Calculated properties

Formula  Symmetry  Functional  Result  measured
UTiNb2O10  Fddd, #70  r2SCAN  net magnetization 0.0 μB/atom  -
Ag2TaNbO6  R3, #146  r2SCAN  static dielectric constant 84  AgNb0.5Ta0.5O3 (alloy): static permittivity 285 (ceramic, at 2.4 GHz)
scandium oxide chloride  Pmmn, #59  r2SCAN  density 2.78 g/cm3; signed distance to the hull of all other phases (positive above) -42 meV/atom; cohesive energy per atom 5.99 eV/atom  -
Na2LiNdBi2  P3m1  r2SCAN+rVV10  cell volume per atom 27 Å^3/atom  -
ScPtGe  Pnma  r2SCAN  width of the photon-energy range with indefinite permittivity 0.00 eV; chroma in the L*a*b* color space 2; CIELAB L* 71; CIE a* 2; b* component in CIE L*a*b* color space -1; minimum plasma frequency over polarization directions 3.42 eV  -
LiNbMoO6  Pc, #7  r2SCAN  cell volume per atom 12 Å^3/atom  -
Li2InPb  Fm-3m, #225  r2SCAN  density 6.75 g/cm3; signed distance to the hull of all other phases (positive above) 23 meV/atom; cohesive energy per atom 2.42 eV/atom; electronic density of states at the Fermi level N(EF) 0.26 per eV per atom  -
NiGeSe  Pmn2_1, #31  r2SCAN+rVV10  net magnetization 0.0 μB/atom  -
lithium metaborate  Pca2_1, #29  HSE06  theoretical Eg 9.9 eV  LiBO2 (P21/c): optical gap 7.56 eV (vacuum-UV transmission cutoff)
anti-NiAs-type niobium mononitride  -  r2SCAN  ΔHf -1.3 eV/atom  NbN (phase not stated): formation enthalpy -59 kcal/mol (298 K)
barium hexafluoroplumbate(IV)  C2/m, #12  r2SCAN+rVV10  ΔHf -3.0 eV/atom  -
CaRhH2  P4/mmm  phonons alone in r2SCAN, at 300 K  electron λ_mfp (300 K, r2SCAN) 39.1 nm  -